When TlScCdF6 in P312 is calculated with GGA-PBEsol, the energy of formation is -2.8 eV per atom.
When Y5Ag in P4/mmm is calculated with vdW-DF3-opt1, the energy of formation is -0.1 eV per atom.
We ran SG4 on Hf8Pd in I4/mmm and found that its energy of formation is -0.1 eV per atom.
We ran HSE06 on GaLaOTe2 in Pca21 and found that its energy of formation is -1.7 eV per atom.
When InPd3Pt4 in I4/mmm is calculated with GGA-PBEsol, the energy of formation is -0.2 eV per atom.
We ran HSE06 on Cu4Ti3 in I4/mmm and found that its energy of formation is -0.1 eV per atom. Experimentally, it has a formation enthalpy of -68 kJ/mol (calorimetry).
When SrLaAgCu in F-43m is calculated with r²SCAN, the energy of formation is -0.1 eV per atom.
We ran optB88-vdW on GaIn5As6 in P31m (remark: doubtful: it includes the strain energy of another functional's geometry) and found that its energy of formation is -0.2 eV per atom.
When Sn3HfS3Se5 in P3m1 is calculated with LDA (remark: doubtful: it includes the strain energy of another functional's geometry), the energy of formation is -0.7 eV per atom.
We ran GGA-PBEsol on Cd4SeTe3 in I-42m and found that its energy of formation is -0.4 eV per atom.
When CuZr2As4 in P-4m2 is calculated with OFR2 (remark: doubtful: it includes the strain energy of another functional's geometry), the energy of formation is -0.8 eV per atom.
We ran GGA-PBEsol on ordered Hf0.25Zr0.75C in Cmmm and found that its energy of formation is -1.0 eV per atom.
When Te4Sb3AsI4 in Cm is calculated with PET-MAD-S 1.6+D3(BJ) (machine-learned potential), the energy of formation is -0.4 eV per atom.
When InGa2Sb2P in Cmc21 is calculated with r²SCAN, the energy of formation is -0.2 eV per atom.
We ran HSE06+D3(BJ) on SnHf2S2Se4 in P3m1 and found that its energy of formation is -1.3 eV per atom.
When Sn2NaAgBr6 in R3 is calculated with GGA-PBEsol, the energy of formation is -0.9 eV per atom.
We ran BLYP on Y4Sr3O9 in R3 (remark: doubtful: it includes the strain energy of another functional's geometry) and found that its energy of formation is -3.5 eV per atom.
We ran GGA-PBEsol on cadmium orthosilicate in C2/m and found that its energy of formation is -1.6 eV per atom.
When PtZr2S6 in P-3m1 is calculated with LDA (remark: doubtful: it includes the strain energy of another functional's geometry), the energy of formation is -1.3 eV per atom.
When SnLa2CaN in P4/mmm is calculated with rev-vdW-DF2 (remark: doubtful: it includes the strain energy of another functional's geometry), the energy of formation is -1.0 eV per atom.
We ran LDA+SOC on InAg2Lu in Fm-3m (remark: doubtful: it includes the strain energy of another functional's geometry) and found that its energy of formation is -0.4 eV per atom.
When TiBaN2 in P4/nmm is calculated with PET-OMAD-S (machine-learned potential), the energy of formation is -1.4 eV per atom.
We ran r²SCAN on Tl4H3F in I4/mmm and found that its energy of formation is -0.1 eV per atom.
We ran AM05 on InPdRuCd in F-43m and found that its energy of formation is -0.1 eV per atom.